Formula  Symmetry  Functional  Shear modulus [GPa]  Young's modulus [GPa]  experimental value
RbPtSn2  Cmcm, #63  r²SCAN+rVV10  19  48  -
Ca2Ni9Ga  Cmmm, #65  r²SCAN  67  173  -
B2 NiAl  Pm-3m  r²SCAN  85  220  shear modulus 76 GPa, Young's modulus 188 GPa
Ni4Al  P4/mmm, #123  r²SCAN+rVV10  105  271  -